Calculated properties

At the r2SCAN level, Ti4C5 (I4/m) (remark: without LO-TO splitting) shows a highest zone-center phonon frequency of 615 cm⁻¹.
At the HSE06 level, Co2AlSi2 (P-3m1) (+2% biaxial strain in the (0001) plane) shows a lowest optical phonon at the zone centre (negative if imaginary) of 208.4 cm⁻¹.
According to PBEsol, Cs2KZrOH5 (I4mm) (-1% uniaxial strain along [100]) (remark: without LO-TO splitting) has a highest zone-center phonon frequency of 1452 cm⁻¹.
According to r2SCAN, ordered Zn<sub>0.25</sub>Hg<sub>0.75</sub>Se (Amm2) (remark: without LO-TO splitting) has a highest zone-center phonon frequency of 193 cm⁻¹.
At the OFR2 level, SnNi (P6<sub>3</sub>/mmc) (-1.5% uniaxial strain along [0001]) shows a volume of 16.7 Å³ per atom. As measured, unstrained SnNi (P63/mmc) has a volume of 18.18 Å³/atom (diffraction).
According to r2SCAN+D3(BJ), SnTiNb<sub>2</sub>S<sub>8</sub> (P-1) (+1.5% uniaxial strain along [001]) has a lowest optical phonon at the zone centre (negative if imaginary) of -38.69 cm⁻¹.
According to r2SCAN, GaZrHf (P6<sub>3</sub>/mmc) has a density of 9.615 g/cm³, a mean distance to the nearest neighbour of 2.826 Å, a lattice constant a of 4.818 Å, a lattice constant c of 5.833 Å and a mean distance from the Ga site to its 11 nearest neighbours of 3.002 Å.
At the SevenNet-0 (machine-learned potential) level, Ta2CSb (P63/mmc) shows an elastic constant C44 of 32.80 GPa, a Poisson's ratio (Hill average) of 0.381, a longitudinal speed of sound in a polycrystal of 4.087 km/s, a transverse speed of sound in a polycrystal of 1.792 km/s and an elastic Debye temperature of 239.2 K.
At the r2SCAN level, VTa<sub>2</sub>C<sub>2</sub> (R-3m) shows a resistivity at 300 K of 16.2 μΩ cm.
At the PBEsol level, NaSr2InI4Br2 (P1) shows a volume of 40.7 Å³ per atom.
At the HISS level, Ca<sub>6</sub>S<sub>5</sub> (C2/m) shows a calculated band gap of 1.07 eV.
According to PET-MAD-S 1.6 (machine-learned potential), Fr4ClBr3 (Pm-3m) has a formation energy of -1.98 eV per atom.
According to HSE06, Hg<sub>2</sub>Cd<sub>3</sub>MgS<sub>6</sub> (P3m1) has a lowest optical phonon at the zone centre (negative if imaginary) of 23.75 cm⁻¹.
According to HSE06, Ga3Al2BP6 (P3m1) has a density of 3.351 g/cm³, a mean distance to the nearest neighbour of 2.262 Å, a lattice constant a of 3.766 Å, a lattice constant c of 18.55 Å and a mean distance from the P site to its first shell of neighbours of 2.309 Å.
At the HSE12s level, WAs<sub>2</sub> (P6<sub>3</sub>/mmc) shows a calculated band gap of 0.00 eV.
At the MS2 level, Sc2AlN3 (Immm) (-1.5% uniaxial strain along [001]) shows a calculated band gap of 0.83 eV.